Simulation summary

DFT-PBEsol run on ordered AgBr0.25I0.75 in #156, Te replacing I (Te_I) (site 1 of 3), sublattice concentration 1/12 finished: lattice constant a = 4.486 Å, lattice constant c = 14.74 Å, mean distance from the doped site to its 4 nearest neighbours = 2.657 Å, change in volume per atom = -0.820 %
DFT-PBE run on C54-TiSi2 finished: lattice constant a = 4.808 Å, lattice constant b = 8.271 Å, lattice constant c = 8.578 Å, density = 4.051 g/cm³, mean distance to the nearest neighbour = 2.545 Å, shortest distance between two atoms = 2.537 Å [lab value: a = 4.8, b = 8.27, c = 8.55 Å (quoted from Rosenkranz and Frommeyer, on the paper's own axes), density 4.04 g/cm³ (C54)]